Simulation summary

HfSnTe4 (hafnium tin telluride) in P-3m1 / optB88-vdW / volume per atom 33.4 Å3/atom
InGa2Sb3 in Cmc21 / SevenNet-l3i5 (machine-learned potential) / volume per atom 31.9 Å3/atom
rhombohedral Sc<sub>6</sub>InN<sub>7</sub> in R-3m, +1.5% biaxial strain in the (0001) plane / GGA-PBEsol / volume per atom 11.6 Å3/atom
orthorhombic SmCrGe in Pnma / GGA-PBE / volume per atom 21.1 Å3/atom
Sn4S3Se in Cmmm / GGA-PBE / volume per atom 26.0 Å3/atom
rock-salt TiN, -2.4% uniaxial strain along [111] / GGA-PBE / volume per atom 9.5 Å3/atom [experiment: unstrained TiN (Fm-3m): volume = 9.51 Å³/atom (diffraction)]
tetragonal Y<sub>3</sub>InN<sub>4</sub> in I4/mmm / GGA-PBEsol / volume per atom 14.0 Å3/atom
tetragonal AsGa<sub>2</sub>AlN<sub>4</sub> in P-4m2, at 9 GPa / GGA-PBE / volume per atom 12.0 Å3/atom
trigonal HgCdSeTe in P3m1 / MACE-MPA-0 (machine-learned potential) / volume per atom 33.6 Å3/atom
Bi3Se4Br in C2/m, -0.8% uniaxial strain along [010] / GGA-PBEsol / volume per atom 27.9 Å3/atom
rhombohedral InAl<sub>3</sub>P<sub>2</sub>As<sub>2</sub> in R3m, at 4 GPa / PET-MAD-S 1.6 (machine-learned potential) / volume per atom 21.8 Å3/atom
RuVO4 in Cmmm, +1.5% biaxial strain in the (001) plane / GGA-PBEsol / volume per atom 10.0 Å3/atom